Calculated properties

Calculations on Rb2Ra2S2O [Cm, no. 8] with DFT (PBEsol) yield a formation energy of -1.6 eV per atom.

With r2SCAN meta-GGA, we obtain for ZrAg2Ga [I4/mmm, no. 139] a resistivity times mean free path, ρλ (in the basal plane) of 15.75 10⁻¹⁶ Ω m² and a resistivity times mean free path, ρλ (along c) of 11.48 10⁻¹⁶ Ω m².

With r2SCAN meta-GGA, we obtain for LuPtP [Amm2, no. 38] a lattice constant a of 3.793 Å, a lattice constant b of 4.074 Å, a lattice constant c of 7.049 Å, a density of 12.23 g/cm³, a mean distance to the nearest neighbour of 2.573 Å and a mean distance from Pt to its 3 nearest neighbours of 2.351 Å.

With HSE12+SOC, we obtain for CuSnAsTe [R3m, no. 160] a volume of 27 Å³ per atom.

With rSCAN, we obtain for RbLiCdSe2 [I-4m2] (remark: doubtful: it includes the strain energy of another functional's geometry) a formation energy of -1.2 eV per atom.

Calculations on MgCdZnS3 [R3m] (+1% uniaxial strain along [11-20]) with DFT (PBEsol) yield a lowest optical phonon at the zone centre (negative if imaginary) of 43.55 cm⁻¹, a mean electronic relative permittivity of 5.422 and a long-wavelength refractive index (mean over directions) of 2.329.

With r2SCAN meta-GGA, we obtain for SrSbN [P21/m, no. 11] a highest zone-centre vibration of the computed cell of 651.9 cm⁻¹.

Calculations on Ag2HgGeTe4 [I-42m] with HSE06 hybrid DFT yield a formation energy of -0.2 eV per atom.

With r2SCAN meta-GGA, we obtain for ordered Mo0.25W0.75O3 [P1, no. 1] a mean electronic relative permittivity of 5.389 and a long-wavelength refractive index (mean over directions) of 2.321.

With HSE06+BSE, we obtain for HP3-silicon disulfide a refractive index at 589 nm with excitons of 2.511.

Calculations on Ta3MoW2B6 [C2, no. 5] with DFT (PBEsol) yield a density of states within about 0.4 eV of the Fermi level of 0.335 states/eV per atom, a shear modulus (Hill average) of 210.5 GPa, a Young's modulus (Hill average) of 519.5 GPa, a highest zone-centre vibration of the computed cell of 688.4 cm⁻¹, an energy of mixing from TaMoB2 and TaWB2 in the Amm2 structure of -1.481 meV/atom and a Poisson's ratio (Hill average) of 0.234.

With HISS, we obtain for ordered Zn2Ta0.5Nb0.5N3 [C2, no. 5] a calculated smallest direct gap of 3.651 eV, a hole mass (harmonic mean over directions) of 0.739 m_e, a shear modulus (Hill average) of 67.82 GPa, a Young's modulus (Hill average) of 180.6 GPa, a Poisson's ratio (Hill average) of 0.331 and a longitudinal speed of sound in a polycrystal of 6.199 km/s.

With LC-ωPBE, we obtain for Al6P3AsSb2 [P3m1] (-0.5% uniaxial strain along [0001]) a calculated smallest direct gap of 5.356 eV.

With r²SCAN-L, we obtain for delafossite CuAlO2 [R-3m] (+3% biaxial strain in the (10-10) plane, other dimensions held) an energy relative to the unstrained cell of 25.86 meV/atom and a mean in-plane stress, positive in tension of 13.35 GPa.

Calculations on ScPb2NbO6 [Amm2, no. 38] with r2SCAN meta-GGA yield a calculated smallest direct gap of 3.172 eV. Experiment gives ScPb2NbO6 (alloy, Pm-3m) a band gap of 3.2 eV (optical absorption edge).

With PBEsol+SOC, we obtain for Ni7Cu [Fm-3m, no. 225] a magnetic moment of 0.5 μB per atom.